Computed values

r2SCAN predicts that Ca1 S3 Si1 [Pm-3m] has a crystal density of 2.813 g/cm3, a mean nearest-neighbour distance of 2.488 angstrom, a lattice parameter a of 4.595 angstrom and a ⟨d⟩ from the S site to its 2 NNs of 2.297 angstrom.
HSE06+D3 predicts that H2 O1 Se1 [Pca2$_1$] has a crystal density of 3.003 g/cm3, a mean nearest-neighbour distance of 1.232 angstrom, a lattice parameter a of 4.322 angstrom, a b of 7.073 angstrom, a unit-cell parameter c of 7.018 angstrom and a mean first-shell distance at the H site of 1.232 angstrom.
PBEsol predicts that Cl1 H1 Na2 [P4/mmm] has a crystal density of 1.772 g/cm3, a mean nearest-neighbour distance of 2.681 angstrom, a lattice parameter a of 3.796 angstrom, a unit-cell parameter c of 5.362 angstrom and a ⟨d⟩ from the Na site to its 6 NNs of 2.683 angstrom.
r2SCAN predicts that Ca$_8$InN$_4$ (calcium indium nitride) [R-3m] has a crystal density of 2.408 g/cm3, a mean nearest-neighbour distance of 2.486 angstrom, a lattice parameter a of 7.236 angstrom, a unit-cell parameter c of 22.43 angstrom and a ⟨d⟩ from the Ca site to its 3 NNs of 2.432 angstrom.
r2SCAN gives Cl4 Cs2 I2 Ta1 [I4/mmm] a crystal density of 4.334 g/cm3, a mean nearest-neighbour distance of 2.812 angstrom, a lattice parameter a of 7.858 angstrom, a unit-cell parameter c of 10.45 angstrom and a ⟨d⟩ from the Ta site to its 4 NNs of 2.406 angstrom.
r2SCAN predicts that Pd2Bi [Cmc21] has a crystal density of 12.27 g/cm3, a mean nearest-neighbour distance of 2.755 angstrom, a lattice parameter a of 3.513 angstrom, a b of 18.21 angstrom, a unit-cell parameter c of 7.141 angstrom and a mean first-shell distance at the Bi site of 2.821 angstrom.
PBEsol predicts that Li2PdAl [F-43m] has a crystal density of 4.446 g/cm3, a mean nearest-neighbour distance of 2.614 angstrom, a lattice parameter a of 6.037 angstrom and a ⟨d⟩ from the Pd site to its 8 NNs of 2.614 angstrom. In experiments on it, a = 6.033 Å (diffraction).
HSE06 gives the Rb-K-Cu-Bi compound Rb$_2$KCu$_3$Bi$_2$ [R-3m] a crystal density of 5.186 g/cm3, a mean nearest-neighbour distance of 3.067 angstrom, a lattice parameter a of 6.369 angstrom, a unit-cell parameter c of 22.39 angstrom and a ⟨d⟩ from the Bi site to its 3 NNs of 2.614 angstrom.
HSE06 predicts that Ca1 Ge2 Mg1 P4 [I-4] has a crystal density of 3.019 g/cm3, a mean nearest-neighbour distance of 2.407 angstrom, a lattice parameter a of 6.242 angstrom, a unit-cell parameter c of 9.416 angstrom and a ⟨d⟩ from the Ge site to its 4 NNs of 2.316 angstrom.
r2SCAN+D3(BJ) gives Zr2Se5S [Pm] a crystal density of 5.397 g/cm3, a mean nearest-neighbour distance of 2.492 angstrom, a lattice parameter a of 5.388 angstrom, a b of 3.742 angstrom, a unit-cell parameter c of 9.374 angstrom and an angle between the a and c axes of the conventional cell of 97.28 deg.
r2SCAN predicts that Ge1 Ni3 Pt1 Si1 [P-6m2] has a crystal density of 10.56 g/cm3, a mean nearest-neighbour distance of 2.372 angstrom, a lattice parameter a of 4.073 angstrom, a unit-cell parameter c of 5.167 angstrom and a ⟨d⟩ from the Pt site to its 11 NNs of 2.597 angstrom.
r2SCAN+rVV10 predicts that GeSn3S7Te [P3m1] has a crystal density of 4.665 g/cm3, a mean nearest-neighbour distance of 2.573 angstrom, a lattice parameter a of 3.647 angstrom, a unit-cell parameter c of 24.13 angstrom and a ⟨d⟩ from the Ge site to its 6 NNs of 2.486 angstrom.
r2SCAN predicts that the Ti-Zn-Tl compound Ti$_5$ZnTl$_2$ [I4/mmm] has a crystal density of 8.212 g/cm3, a mean nearest-neighbour distance of 2.862 angstrom, a lattice parameter a of 4.121 angstrom, a unit-cell parameter c of 16.99 angstrom and a ⟨d⟩ from the Tl site to its 12 NNs of 3.024 angstrom.
r2SCAN predicts that Ga4 In1 N4 Sb1 [Cm] has a crystal density of 6.429 g/cm3, a mean nearest-neighbour distance of 2.039 angstrom, a lattice parameter a of 11.92 angstrom, a b of 3.279 angstrom, a unit-cell parameter c of 8.818 angstrom and an angle between the a and c axes of the conventional cell of 121.0 deg.
r2SCAN+rVV10 predicts that Mo3 S2 Sn1 Te6 [P3m1] has a crystal density of 6.940 g/cm3, a mean nearest-neighbour distance of 2.759 angstrom, a lattice parameter a of 3.415 angstrom, a unit-cell parameter c of 29.29 angstrom and a ⟨d⟩ from the Sn site to its 6 NNs of 3.271 angstrom.
r2SCAN gives the Al-Cu compound AlCu$_7$ [P-6m2] a crystal density of 8.313 g/cm3, a mean nearest-neighbour distance of 2.547 angstrom, a lattice parameter a of 5.112 angstrom, a unit-cell parameter c of 4.164 angstrom and a ⟨d⟩ from the Al site to its 12 NNs of 2.557 angstrom.